Computed values

In experiments on CaTiO3 (Pnma), the volume is 11.18 Å³/atom (diffraction). At the r²SCAN level, CaTiO3 [R-3] shows an average volume per atom of 12.1 Å³ per atom.
At the r²SCAN+rVV10 level, the cesium aluminum sulfide CsAlS₄ [P4/ncc] shows a crystal density of 2.88 g/cc, a formation energy ΔEcp relative to the most competing phases of 132 meV per atom and a cohesive energy per atom of 3.71 eV/atom.
According to r²SCAN, MnN [P63/mmc] has an area-averaged γ of the equilibrium crystal shape (ECS) of 1.06 J m⁻², a Wulff area fraction of the main facet family of 62 %, a flatness of the crystal's equilibrium form of 1, an elongation of the crystal's equilibrium form of 1.3, a sphericity (Wulff construction) of 0.86 and a ΔEf (5 nm particle) of -0.477 eV/atom.
At the HSE level, AlSi₃C₃N [P3m1] shows a wavenumber of the strongest Raman band above 50 cm⁻¹ at the HSE06 level of 756 cm-1, a dS/dΩ of the strongest Raman line with ω > 50 cm⁻¹ (HSE06) of 44.4 10⁻⁹ per cm and steradian, a sum of HSE06 scattering efficiencies of all Raman peaks above 50 cm⁻¹ excluding longitudinal optical phonons of 183.4 10⁻⁹ per cm and steradian, an integrated intensity of the strongest Raman mode normalized to the total spectral area, calculated with HSE06 of 24 % and a highest Γ-point phonon frequency without LO–TO splitting (HSE06) of 925 cm-1.
At the r²SCAN level, the (101̄) surface of LiCa₆LaTi₈O₂₄ [Pm] shows a surface energy per unit area of 1.16 J m⁻².
At the r²SCAN+U level, the palladium indium tungsten oxide PdIn₁₁W₁₂O₄₈ [Cm] (remark: the magnetic order is undecided) shows a site magnetic moment (max.) of 0.46 μB, a magnetization of 0.15 T and an energy by which FM order is favored over the best competing order of 0.0 meV per magnetic atom.
At the HSE level, W₃TeSe₅ [Cm] shows a calculated Eg (direct) of 1.68 eV.
At the r²SCAN+rVV10 level, the (110) surface of cesium cadmium telluride Cs₂Cd₆Te₇ [P4₂nm] (remark: may be polar) shows a surface energy per unit area of 0.34 J m⁻².
According to HSEsol, the thallium thorium bromide Tl₂ThBr₆ [C2/c] has a magnetization M of 0.00 μB per atom.
At the r²SCAN+rVV10 level, ZnNiP₂S₆ [P2₁/c] shows an average volume per atom of 19.4 Å³ per atom.
At the r²SCAN+rVV10 level, the (110) surface of Cd7Sb2Te4 [C2/c] (remark: perhaps lowered by a distortion) shows a surface energy per unit area of 0.42 J m⁻².
According to r²SCAN, the (0001) surface of calcium palladium silicide Ca₂Pd₆Si [R3̄m] has a surface energy per unit area of 1.23 J m⁻².
At the r²SCAN+U level, MgNiO2 [R-3m] shows a ΔEf of -2.14 eV/atom.
At the r²SCAN+rVV10 level, La4Sb3F3 [R-3m] shows a ΔEf of -2.64 eV/atom.
According to r²SCAN+rVV10, NaSn₈Ge₂₂MoTe₃₂ [Cm] has a magnetization M of 0.05 μB per atom.
According to r²SCAN+U, at the ground state's structure, Rb₃GdMgHfO₆ [C2] has an estimated energy of the trivalent cerium 5d state below the bottom of the conduction band of 0.42 eV.
At the r²SCANh level, MnGa₃Nb₁₁WO₃₆ [P1] shows an average volume per atom of 11.8 Å³ per atom.
According to r²SCAN, Rh2InAl [P4/mmm] has a shear modulus of 83 GPa and an E-modulus of 218 GPa.
At the HSE level, Gd₇HfV₇SiO₃₂ [Cm] (remark: the magnetic order is undecided) shows a magnetization M of 0.15 μB per atom.
According to r²SCAN, the (21̄1̄3) surface of TlLa₇GaAl₇O₂₄ [R3] has a surface energy per unit area of 1.49 J m⁻².
According to r²SCAN, the Mn-Pt-Ga compound MnPt₄Ga₂ [Ibam] (remark: with spin-orbit coupling) has a formation energy ΔEcp relative to the most competing phases of 131 meV per atom.
According to r²SCAN+rVV10, Cs2Ba4Ag2Au21 [C2/m] has an average volume per atom of 23.9 Å³ per atom.
At the r²SCAN+rVV10 level, In7SiCAs7S32 [P1] shows a shear modulus of 13 GPa and an E-modulus of 34 GPa.
According to r²SCAN, the cesium niobium oxide CsNb₂O₄ [Pmmn] has a calculated energy band gap of 0.00 eV.
At the r²SCAN+rVV10 level, SnAs [Pbam] (remark: with most of the surface rearranged) shows an area-averaged γ of the equilibrium crystal shape (ECS) of 0.56 J m⁻², a Wulff area fraction of the main facet family of 33 %, a flatness of the crystal's equilibrium form of 1.64, an elongation of the crystal's equilibrium form of 1.15, a sphericity (Wulff construction) of 0.89 and a ΔEf (5 nm particle) of 0.094 eV/atom.
According to r²SCAN, the (101) surface of Mn5Co6Si [Immm] has a surface energy per unit area of 2.46 J m⁻².
According to r²SCAN, the (101̄) surface of tantalum tungsten nitride Ta₃₅WN₁₈ [P1] has a surface energy per unit area of 2.67 J m⁻².
At the r²SCAN level, the Th-Mn-Co compound ThMn₂₆Co₂₇ [Pm3̄m] shows a site magnetic moment (max.) of 3.21 μB, a magnetization of 2.03 T, a spin polarization ratio at the Fermi energy (absolute value) of 100 % and an energy by which FM order is favored over the best competing order of 88 meV per magnetic atom.
According to r²SCAN+rVV10, the lead magnesium selenide Pb₂MgSe₃ [P2₁/m] has an average volume per atom of 26.1 Å³ per atom.
According to r²SCAN, Fe2(TeO3)3 [P63/m] has a ΔEf of -1.25 eV/atom.
At the r²SCAN level, the Hf-Ti-Ga compound HfTi₂Ga [Cmcm] shows a crystal density of 8.14 g/cc, a formation energy ΔEcp relative to the most competing phases of 70 meV per atom, a cohesive energy per atom of 4.95 eV/atom and a total DOS at the Fermi energy of 0.46 per eV per atom.
At the r²SCAN level, the (101) surface of ordered Ta₀.₅Nb₀.₅N [Pmm2] shows a surface energy per unit area of 2.98 J m⁻².